Calculated properties

We ran GFN1-xTB (tight binding) on Ge5Si3 [P3m1] (+0.5% uniaxial strain along [11-20]) and found that its volume is 23.5 Å³/atom. When Mg2ZnO3 [P-3m1] is calculated with DFT-PBEsol, the volume is 11.1 Å³/atom. When Zr5SiSn3 [P6_3/mcm] is calculated with DFT-PBEsol, the volume is 20.7 Å³/atom. When Ga2S2Te [I41md] (-2.4% biaxial strain in the (001) plane) is calculated with MACE-MPA-0+D3(BJ) (machine-learned potential), the volume is 24.8 Å³/atom. We ran PET-OMat-S (machine-learned potential) on L10 PtPd and found that its volume is 15.4 Å³/atom. When PdPtSn8 [C222] (+3% uniaxial strain along [100]) is calculated with LAK, the volume is 26.8 Å³/atom. Experimentally, unstrained NbC (Fm-3m) has a volume of 11.16 Å³/atom (diffraction). When B1 NbC (+1.6% biaxial strain in the (001) plane) is calculated with SevenNet-0 (machine-learned potential), the volume is 11.7 Å³/atom. In experiments on PbSnO3 (Fd-3m), the volume is 15.39 Å³/atom (diffraction). We ran DFT (r2SCAN) on cubic perovskite PbSnO3 and found that its volume is 13.6 Å³/atom. We ran GFN1-xTB (tight binding) on InGaPAs [P3m1] and found that its volume is 24.4 Å³/atom. When Ni3Sn2S2 (R-3m) at ambient pressure is measured, the volume is 16.19 Å³/atom (diffraction). When shandite Ni3Sn2S2 (at 10 GPa) is calculated with DFT-PBEsol, the volume is 14.4 Å³/atom. Experimentally, unstrained CdCO3 (R-3c) has a volume of 11.39 Å³/atom (diffraction). When otavite (CdCO3) [R-3c] (-0.75% biaxial strain in the (10-10) plane) is calculated with DFT (r2SCAN), the volume is 11.5 Å³/atom. Experimentally, MnBi2Te4 (R-3m) has a volume of 31.69 Å³/atom (diffraction). We ran vdW-DF2 on MnBi2Te4 [R-3m] and found that its volume is 36.1 Å³/atom.